Compound  Symmetry  Case  Theory  Remark  Result  measured
Cd$_{2}$Zn$_{2}$Se$_{3}$Te  R3m, rhombohedral  Cu$_{\mathrm{Cd}}$ defect (site 1 of 2), 1 out of 8  HISS  -  calculated widest gap near the Fermi level 1.703 eV; calculated gap between filled and empty levels 0.000 eV  -
Ti-Co-Al compound Ti$_{5}$Co$_{4}$Al  P4/mmm, tetragonal  (101) slab, 5.7-Å-thick slab  PET-OMat-S (machine-learned potential)  -  surface energy 2.09 J/m²  -
Nb4VIr5  P4/mmm  (110) surface, 4.0 Å film  DFT-HSE06  -  calculated band gap 0.00 eV  -
TaTi$_{2}$C$_{2}$Si  P-3m1, trigonal  Si$_{\mathrm{C}}^{0}$ defect (next to 3 Ta and 3 Ti), 48-atom simulation cell  DFT-r2SCAN  -  mean outward shift of the defect site's first shell of neighbours 0.154 Å; largest shift of a host atom 0.172 Å  -
Au5Ag  Amm2  neutral O interstitial, 36-atom cell  DFT-r2SCAN  -  density of states within about 0.4 eV of the Fermi level 0.282 states/eV per atom  -
scandium zinc nitride Sc$_{4}$ZnN$_{3}$  P6$_{3}$/mmc, hexagonal  C$_{\mathrm{N}}$ defect (site 2 of 2), 5.56% C doping  DFT-r2SCAN  -  lattice constant a 3.197 Å; lattice constant c 24.71 Å; mean distance from the doped site to its 6 nearest neighbours 2.254 Å; change in volume per atom 0.630 %  -
half-Heusler TiIrAs  F-43m, cubic  (110) slab, 10.4-Å-thick slab  HISS+SOC  -  calculated band gap 0.58 eV  -
strontium magnesium silicide SrMgSi  Pnma, orthorhombic  Sc$_{\mathrm{Sr}}$ defect, 1 out of 16  DFT-r2SCAN  -  calculated gap between filled and empty levels 0.000 eV  -
VAl12  Im-3  (001) surface, 7.5 Å film  DFT-PBEsol  -  work function 4.15 eV  -
fluorite-type nickel disilicide  -  In$_{\mathrm{Ni}}$ defect, 1 out of 16  DFT-r2SCAN  doubtful  density of states within about 0.4 eV of the Fermi level 0.320 states/eV per atom  -
BeZn3Se4  I-42m  B substituting for Be, 1 in 4  DFT-PBEsol  -  calculated widest gap near the Fermi level 1.620 eV; calculated gap between filled and empty levels 0.000 eV  -
potassium zinc telluride K$_{2}$ZnTe$_{2}$  C2/c, monoclinic  v$_{\mathrm{Zn}}^{0}$ defect, 30-atom simulation cell  DFT-PBEsol  doubtful: the moment doesn't fit the electron count, so bands are partly filled on this k-mesh  calculated widest gap near the Fermi level 1.937 eV; calculated gap between filled and empty levels 0.000 eV  undoped K2ZnTe2 (Ibam): band gap 3.0 eV (powder, optical)
magnesium cobalt copper oxide MgCoCuO$_{3}$  Pmn2$_{1}$, orthorhombic  -  BEEF-vdW  doubtful  net moment 0.23 μB per atom  -
SiGe3O8  Cc  -  SevenNet-l3i5+D3(BJ) (machine-learned potential)  -  energy of formation -1.91 eV per atom  -
HfPtS2Se2  P3m1  As substituting for Se (next to 3 Pt), 1 in 8  rVV10  doubtful  substitution energy 0.80 eV  -
palladium zinc arsenide Pd$_{14}$ZnAs  Amm2, orthorhombic  v$_{\mathrm{Pd}}^{0}$ defect (site 5 of 7), 32-atom cell, chemical potentials of the pure elements  DFT-HSE06  doubtful: it includes the strain energy of another functional's geometry  defect formation energy 1.23 eV  -
molybdenum indium gallium oxide Mo$_{2}$InGaO$_{8}$  Imm2, orthorhombic  -  DFT-PBEsol  -  net moment 0.15 μB per atom  -
Au2Al  Fm-3m  (110) surface, 17.0 Å film  DFT-PBEsol  -  work function 4.68 eV  -
CaCo$_{2}$BP  I4mm, tetragonal  Pd$_{\mathrm{Co}}$ defect, 1 out of 10  DFT-HSE06  -  substitution energy 0.06 eV  -
tantalum niobium carbide Ta$_{2}$Nb$_{2}$C$_{3}$  R-3m, rhombohedral  (10-11) slab, 10.7-Å-thick slab  DFT-r2SCAN  -  mean distance to the nearest neighbour 2.131 Å; distance between the film's outermost nuclei 10.14 Å; shortest distance between two atoms 2.025 Å  -
Rb$_{2}$Zn$_{2}$OS$_{2}$  C2/m, monoclinic  O$_{\mathrm{i}}^{0}$ defect, 28-atom cell, chemical potentials of the pure elements  SevenNet-0+D3(BJ) (machine-learned potential)  -  defect formation energy -0.59 eV  -
BaSr4Ta4O15  P3m1  -  DFT-PBEsol  -  mean electron mass 0.78 electron masses  -
Au2Ag  Fddd  Cd substituting for Ag, 1 in 8  BLYP  -  density of states within about 0.4 eV of the Fermi level 0.280 states/eV per atom  -
magnesium lanthanum rhodium germanide MgLa$_{2}$Rh$_{3}$Ge$_{4}$  P-4m2, tetragonal  -  vdW-DF2  -  density of states within about 0.4 eV of the Fermi level 0.641 states/eV per atom  -